DFT results

Calculations on WMoSeTe3 (P3m1) with LDA (remark: doubtful: it includes the strain energy of another functional's geometry) yield a formation energy of -0.22 eV/atom.
With rVV10, we obtain for alpha-MoO3 (Pnma) a bulk modulus B0 of 57 GPa.
With r²SCAN, we obtain for Mo4SSe7 (Pm) (+0.75% biaxial strain in the (001) plane) a theoretical minimum direct band gap of 1.255 eV.
Calculations on L12 Pt3Sn (Pm-3m) (-1.5% biaxial strain in the (110) plane) with PBEsol yield a mean atomic volume of 15.9 Å3/atom. Measurements on unstrained Pt3Sn (Pm-3m) find a volume of 16.00 Å³/atom (diffraction).
Calculations on V3Mn3Sn2 (Pm) (+2% uniaxial strain along [010]) with PBEsol (remark: doubtful) yield a mean density of states in a window of roughly ±0.2 eV centred on EF of 0.818 states/eV per atom, a spin polarisation near the Fermi level of 10.54 %, a maximum spin magnetic moment on a single atom of 1.746 μB, a strain energy Es of 3.375 meV per atom and a stress along the uniaxial loading direction (positive for tension) of 3.742 GPa.
With MACE-MPA-0 (machine-learned potential), we obtain for Ni7AuIn4 (P-6m2) (at 4 GPa) a mean atomic volume of 14.5 Å3/atom.
Calculations on TiMo3CN3 (P3m1) with PET-OMat-S (machine-learned potential) yield a formation energy of -0.56 eV/atom.
Calculations on FeMnPdNi (Pmmm) (+2% uniaxial strain along [010]) with PBE yield a mean density of states in a window of roughly ±0.2 eV centred on EF of 1.044 states/eV per atom, a ⟨vF⟩ of 3.053 10⁵ m/s, a spin polarisation near the Fermi level of -59.66 %, a maximum spin magnetic moment on a single atom of 3.531 μB, a strain energy Es of 1.257 meV per atom and a stress along the uniaxial loading direction (positive for tension) of 1.739 GPa.